DFT results

formula & space group & system & functional & remark & result & lab value \\
\hline
Co$_{2}$Ag$_{3}$Cu & P2/m, #10 & at 4.5 gigapascals & DFT-PBEsol & - & lattice constant a 4.703 Å; lattice constant b 2.632 Å; lattice constant c 6.543 Å; density 10.37 g/cm³; mean distance to the nearest neighbour 2.567 Å; shortest distance from Co to its first shell of neighbours 2.467 Å & - \\
zinc-blende InN & - & uniaxially strained by +1% along [111] & PET-OMat-S (machine-learned potential) & - & volume 16.2 Å³/atom & unstrained InN (P63mc): volume 15.39 Å³/atom (diffraction) \\
Ge$_{2}$SbPO & Cm, #8 & -0.75% (100) biaxial strain & PET-OMat-S (machine-learned potential) & - & volume 23.5 Å³/atom & - \\
ScSbSeSTe & - & two-dimensional (2D) nanosheet, +2% in-plane biaxial strain & DFT-PBE & - & hole mass (harmonic mean over directions) 0.615 m_e; energy relative to the unstrained cell 6.269 meV/atom; mean in-plane stress, positive in tension 1.775 N/m & - \\
B2 NiAl & Pm-3m & at 8 GPa & r²SCAN+rVV10 & - & volume 11.2 Å³/atom & NiAl (Pm-3m) at ambient pressure: volume 11.96 Å³/atom (diffraction) \\
FeCoNi & P3m1 & +0.5% biaxial strain in the (0001) plane & DFT-PBE & - & density of states within about 0.2 eV of the Fermi level 1.252 states/eV per atom; mean Fermi velocity 2.394 10⁵ m/s; spin polarisation near the Fermi level -73.55 %; largest spin moment on one atom 2.510 μB; energy relative to the unstrained cell 0.697 meV/atom; mean in-plane stress, positive in tension 1.931 GPa & - \\
Bi3SbTe6 & R3m & -1% biaxial strain in the (0001) plane & MACE-MPA-0+D3(BJ) (machine-learned potential) & - & volume 33.0 Å³/atom & - \\
Ru & Fm$\bar{3}$m, #225 & - & DFT (r2SCAN) & - & density of states within about 0.2 eV of the Fermi level 1.008 states/eV per atom; mean Fermi velocity 7.202 10⁵ m/s & - \\
WC-type NbN & - & - & revPBE+SOC & - & density of states within about 0.2 eV of the Fermi level 0.112 states/eV per atom & - \\
Nb$_{3}$Te$_{5}$Se & Cm, #8 & - & DFT-PBE & - & mean distance from the Nb site to its 6 nearest neighbours 2.778 Å & - \\
ordered Mg$_{0.5}$Zn$_{0.5}$Al$_{2}$O$_{4}$ & F$\bar{4}$3m, #216 & - & rigid-ion Morse (force field) & without LO-TO splitting & top optical phonon 951 cm-1 & - \\
TiSiO$_{4}$ & Cmmm, #65 & - & DFT-PBEsol & - & mean electron mass 0.82 m_e & - \\
rhombohedral AlF$_{3}$ & - & - & DFT (r2SCAN) & - & volume 10.7 Å³/atom & volume 10.92 Å³/atom (diffraction) \\
LaYO$_{3}$ & R$\bar{3}$c, #167 & at 2 gigapascals & DFT (r2SCAN) & - & lattice constant a 6.033 Å; lattice constant c 14.48 Å; density 6.022 g/cm³; mean distance to the nearest neighbour 2.249 Å; mean distance from the Y site to its 6 nearest neighbours 2.235 Å & - \\
rock-salt MgS & Fm-3m & -1.5% uniaxial strain along [001] & DFT-PBEsol & - & energy relative to the unstrained cell 1.777 meV/atom; uniaxial stress, positive in tension -2.229 GPa & - \\
YErV$_{2}$O$_{8}$ & I$\bar{4}$, #82 & +1.5% (001) biaxial strain & DFT-PBEsol & - & net moment 0.25 μB/atom & - \\
NbMo$_{2}$ & P$\bar{3}$m1, #164 & - & DFT-PBE & - & volume 16.5 Å³/atom & - \\
Hf$_{2}$TiGeO$_{8}$ & Cm, #8 & - & DFT (r2SCAN) & - & calculated band gap 3.46 eV & - \\
rock-salt ScN & Fm$\bar{3}$m, #225 & - & PBE0 & doubtful: the step to a band edge, which was taken from another method's bands, may not hold here & calculated smallest direct gap 2.680 eV & smallest direct gap 2.1 eV (rock-salt) \\
ordered InP$_{0.6}$As$_{0.4}$ & Cm, #8 & uniaxially strained by +2.4% along [010] & PBE0@PBE & doubtful: a single step from semilocal orbitals may not be sound here & calculated smallest direct gap 0.982 eV & InP0.6As0.4 (alloy, F-43m): band gap 0.93 eV (film, 4 K, photoluminescence) \\
ordered Hg$_{0.2}$Zn$_{0.8}$Te & I$\bar{4}$, #82 & - & Stillinger-Weber (force field) & - & elastic constant C44 21.86 GPa; Poisson's ratio (Hill average) 0.334; longitudinal speed of sound in a polycrystal 3.491 km/s; transverse speed of sound in a polycrystal 1.744 km/s; elastic Debye temperature 188.8 K & - \\
TiCu & P$\bar{6}$m2, #187 & at 2.5 gigapascals & EAM (force field) & doubtful: it relaxed to a cell whose proportions differ from the given one's by over 8% & volume 14.7 Å³/atom & TiCu (P4/mmm) at ambient pressure: volume 14.08 Å³/atom (diffraction) \\
VTaSi$_{2}$ & Cmmm, #65 & lattice fixed to that of HfTaSi$_{2}$ & DFT-PBEsol & doubtful & density of states within about 0.2 eV of the Fermi level 0.734 states/eV per atom & - \\
β-TaNO & P2$_{1}$/c, #14 & uniaxially strained by -1.2% along [001] & DFT (r2SCAN) & - & lattice constant a 4.988 Å; lattice constant b 5.061 Å; lattice constant c 5.133 Å; density 10.96 g/cm³; mean distance to the nearest neighbour 2.028 Å; shortest distance from Ta to its first shell of neighbours 2.016 Å & TaNO (baddeleyite (monoclinic), P21/c): a = 4.967, b = 5.035, c = 5.183 Å (300 K, powder XRD, on the paper's own axes) \\
PdAuSn8 & C222 & at 8 GPa & PET-MAD-S 1.6 (machine-learned potential) & - & volume 22.3 Å³/atom & - \\
Sc$_{3}$Ge$_{2}$N$_{3}$O$_{4}$ & I$\bar{4}$m2, #119 & lattice fixed to that of Sc$_{3}$Si$_{2}$N$_{3}$O$_{4}$ & DFT (r2SCAN) & - & calculated smallest direct gap 2.549 eV & - \\
MnPtSb & P4/nmm, #129 & - & DFT-PBEsol & doubtful & density of states within about 0.4 eV of the Fermi level 0.498 states/eV per atom & - \\
IrCu$_{2}$Al$_{6}$ & I4/mmm, #139 & at 3 gigapascals & DFT (LDA) & - & volume 15.4 Å³/atom & - \\
Cu$_{3}$NbSe$_{2}$S$_{2}$ & Cmm2, #35 & - & revPBE & - & calculated band gap 1.49 eV & - \\
Li$_{5}$AgO$_{2}$S & P4/mmm, #123 & uniaxially strained by -0.75% along [100] & optB88-vdW & doubtful & hole mass (harmonic mean over directions) 1.213 m_e & - \\
IrRh$_{2}$ & P$\bar{3}$m1, #164 & -1.6% (0001) biaxial strain & DFT-PBE & - & density of states within about 0.2 eV of the Fermi level 1.187 states/eV per atom; energy relative to the unstrained cell 15.17 meV/atom; mean in-plane stress, positive in tension -11.18 GPa & - \\
InAuSb$_{2}$ & P$\bar{4}$m2, #115 & - & revPBE & doubtful: it includes the strain energy of another functional's geometry & energy of formation 0.00 eV/atom & - \\